Simulation summary

OFR2 run on C15 CaAl2 (Fd-3m) finished: incompressibility = 61 GPa; vs experimental value: bulk modulus 47 GPa
PBE0 run on omeiite (OsAs₂) finished: computed direct band gap = 2.30 eV
DFT-r2SCAN run on tetragonal Ni₃P finished: shear modulus of a randomly oriented polycrystal = 63.1 GPa, effective isotropic Young modulus Y = 173 GPa, isotropic Poisson ratio ν = 0.370, C11 = 285 GPa, C12 = 194 GPa, C13 = 184 GPa
DFT-PBEsol run on InYBa₂Se₅ (Cmc2₁) finished: unit-cell edge length a = 4.240 Å, lattice constant b = 18.629 Å, c lattice constant = 13.156 Å; vs experimental value: a = 4.252, b = 18.74, c = 13.271 Å (153 K, diffraction, on the paper's own axes)
RPBE run on ThOTe (P4/nmm) (remark: it relaxed far from the starting structure) finished: computed bandgap = 0.95 eV; vs experimental value: optical gap 1.45 eV (at an unstated temperature, by optical absorption, on a single crystal)
RPBE run on chalcopyrite SnCdAs₂ finished: C33 = 60.5 GPa, C44 = 29.7 GPa, C66 = 28.6 GPa
DFT (LDA) run on cubic Gd₂O₃ finished: volume = 15.0 A^3/atom; vs experimental value: volume 15.70 Å³/atom (diffraction)
revPBE run on tetragonal Na₃SbS₄ (remark: without LO-TO splitting) finished: ω_max(Γ) = 370 1/cm
DFT (LDA) run on AgGdGe (P-62m) finished: E_f = -0.71 eV/atom
MS2 run on WCl₄ (C2/m) finished: E_f = -0.87 eV/atom; vs experimental value: formation enthalpy -448 kJ/mol (298 K)
HSE06+D3 run on GaSm₄SbS₉ (Aea2) (remark: 4f levels left out) finished: computed direct band gap = 3.09 eV; vs experimental value: band gap 2.23 eV (orthorhombic)
revPBE run on K2PdSe10 (Pbam) (remark: it relaxed far from the starting structure) finished: unit-cell edge length a = 10.032 Å, lattice constant b = 18.420 Å, c lattice constant = 11.644 Å
vdW-DF2 run on NiSO₄ (Cmcm) finished: unit-cell edge length a = 5.276 Å, lattice constant b = 8.041 Å, c lattice constant = 6.517 Å; vs experimental value: a = 5.155, b = 7.842, c = 6.338 Å (diffraction, on the paper's own axes)
G₀W₀@r2SCAN, plus r2SCAN's shift by spin-orbit coupling run on olivine-type Cd₂GeO₄, with r2SCAN cell and atomic positions finished: computed direct band gap = 3.25 eV
AM05 run on NiLuC₂ (Amm2) finished: volume = 11.2 A^3/atom
vdW-DF2 run on GaTlTe₂ (I4/mcm) finished: unit-cell edge length a = 8.974 Å, c lattice constant = 7.221 Å; vs experimental value: a = 8.429 Å
HSE06+D3 run on K3SmGa3B12S12I (P6322) finished: E_f = -0.92 eV/atom
SCAN run on Ba5In4Te4S7 (Imm2) finished: E_f = -1.53 eV/atom
B3LYP run on Ga₃Fe (P4₂/mnm) finished: computed bandgap = 1.43 eV
revPBE+D3 run on K2Zn(CN)4 (Fd-3m) finished: computed direct band gap = 6.18 eV
DFT-HSE06 run on PtS (P4₂/mmc) finished: computed bandgap = 1.70 eV; vs experimental value: optical gap 0.8 eV (tetragonal, B17, polycrystal)
DFT-r2SCAN run on beta-SrCN2 (R-3m) finished: E_f = -0.98 eV/atom; vs experimental value: SrCN2 (phase not stated): formation enthalpy -72.5 kcal/mol (298 K)
HSE06+D3 run on alpha-Na₂B₄O₇ finished: volume = 11.0 A^3/atom; vs experimental value: volume 11.34 Å³/atom (298 K, diffraction)
DFT-PBE run on alpha-GaF₃ finished: unit-cell edge length a = 5.114 Å, c lattice constant = 13.256 Å; vs experimental value: a = 5, c = 12.97 Å (VF3 type)